| formula | space group | system | method | remark | result | lab value |
|---|---|---|---|---|---|---|
| spinel In2CdO4 | Fd-3m | - | PBE | doubtful | ν_VRH 0.343; longitudinal wave velocity of the polycrystalline aggregate 5.287 km/s | - |
| InAlP2 | P4/mmm | - | LDA | - | E_f -0.14 eV atom⁻¹ | - |
| Sn2PdAgAu4 | R3m | - | PBEsol | - | volume per atom 18.0 Å3/atom | - |
| alpha-VNaO3 | - | -0.5% (100) biaxial strain | r²SCAN | - | computed minimum direct band gap 3.660 eV | unstrained VNaO3 (C2/c): band gap 3.1 eV (powder, 295 K, diffuse reflectance) |
| rocksalt CaSe | Fm-3m | under uniaxial strain of -0.75% in the [110] direction | SCAN | doubtful | electron effective mass 0.39 m_0 | - |
| TiMg7 | P-6m2 | under biaxial strain of +1.5% in the (0001) plane, other dimensions fixed | AM05 | - | density of states within about 0.2 eV of the Fermi energy 0.678 states/eV per atom; spin polarisation of the electronic states near the Fermi level 8.00 %; maximum atom-resolved spin moment 1.217 μB | - |
| SrAl2ZrO6 | R32 | - | rigid-ion Morse (force field) | without LO-TO splitting | ω_max(Γ) 903 cm⁻¹ | - |
| GaInY2S6 | P-6m2 | pressurized to 1.5 GPa | PBEsol | - | computed electronic band gap 0.33 eV | - |
| Ta2SiC | P4/mmm | - | r²SCAN | - | Debye temperature from elastic constants 450.0 K | - |
| SnSi2 | P6/mmm | - | PET-MAD-S 1.6 (machine-learned potential) | doubtful: it relaxed to a cell whose proportions differ from the given one's by over 8% | volume per atom 20.4 Å3/atom | - |
| SiGe | P3m1 | - | r²SCAN | - | E_f 0.02 eV atom⁻¹ | - |
| Ga3InSe3S | P3m1 | +1% (0001) biaxial strain | r2SCAN+D3(BJ) | - | computed minimum direct band gap 0.909 eV | - |
| Si3C2Ge | Imm2 | under uniaxial strain of +0.8% in the [100] direction | PBEsol | doubtful | strain-induced change in total energy 0.310 meV/atom | - |
| YInO3 | R32 | - | MACE-MPA-0 (machine-learned potential) | - | elastic modulus C44 56.27 GPa | - |
| GeSSe | Cc | - | PET-OMAD-S (machine-learned potential) | - | E_f -0.28 eV atom⁻¹ | - |
| Bi2SSeTe | - | ultrathin sheet, biaxially strained in plane by +1.5% | PBEsol | doubtful | electron affinity 4.85 eV | - |
| high quartz (SiO2) | - | +3% (0001) biaxial strain | MS2 | doubtful | harmonic average of the effective mass of holes over crystal directions 2.581 m_0 | - |
| Ca3SiS | Pm-3m | - | WC | doubtful: it includes the strain energy of another functional's geometry | E_f -0.86 eV atom⁻¹ | - |
| InGaPSb | R3m | under uniaxial strain of +1.6% in the [0001] direction | PBEsol | - | computed electronic band gap 0.00 eV | - |
| Sc3GaAl2N6 | Amm2 | - | r²SCAN | - | a-axis lattice constant 4.433 angstrom; lattice parameter b 3.464 angstrom; c 18.55 angstrom; calculated density 3.994 g/cm^3; average nearest-neighbor distance 1.974 angstrom | - |
| Al2YLuO6 | Imm2 | - | r²SCAN | - | volume per atom 10.0 Å3/atom | - |
| dhcp Pd | - | +1% (0001) biaxial strain | GFN1-xTB (tight binding) | without LO-TO splitting | ω_max(Γ) 192 cm⁻¹ | - |
| GaIn3BN5 | R3m | - | GFN1-xTB (tight binding) | without LO-TO splitting | ω_max(Γ) 1037 cm⁻¹ | - |
| V3S4 | P6_3/m | under uniaxial strain of +1.6% in the [11-20] direction | r²SCAN | - | density of states within about 0.4 eV of the Fermi energy 0.507 states/eV per atom; strain-induced change in total energy 1.415 meV/atom; tension-positive uniaxial stress 1.697 GPa | - |
| ZnMg2As2 | I4/mmm | - | PBE | - | density of states within about 0.2 eV of the Fermi energy 0.155 states/eV per atom | - |
| Sb8Se3S | P3m1 | - | PBE+D3(BJ) | - | E_f -0.12 eV atom⁻¹ | - |
| wurtzite GaAs | P63mc | - | PBEsol | without LO-TO splitting | ω_max(Γ) 264 cm⁻¹ | GaAs (P63mc): highest zone-centre phonon 267 cm⁻¹ (nanostructure, Raman scattering at room temperature) |
| rutile GeO2 | P4_2/mnm | pressurized to 5 GPa | revPBE+D3(BJ) | - | volume per atom 9.4 Å3/atom | GeO2 (P42/mnm) at ambient pressure: volume 9.23 Å³/atom (diffraction) |
| cubic CsO4Cl | F-43m | - | HSE06@PBE | - | computed minimum direct band gap 7.222 eV | - |
| BiSb3Te6 | R3m | under uniaxial strain of -1% in the [1-100] direction | PBE+D3(BJ) | - | volume per atom 31.9 Å3/atom | - |
| ZrV2SSe5 | P3m1 | -3.6% biaxial strain in the (0001) plane | PBE+D3(BJ) | - | density of states within about 0.2 eV of the Fermi energy 0.465 states/eV per atom; spin polarisation of the electronic states near the Fermi level -0.59 %; maximum atom-resolved spin moment 0.681 μB; strain-induced change in total energy 16.91 meV/atom; average in-plane normal stress (+ tensile, − compressive) -3.929 GPa | - |
| Li2PbPBi | P4mm | - | PBE | doubtful: it includes the strain energy of another functional's geometry | E_f -0.18 eV atom⁻¹ | - |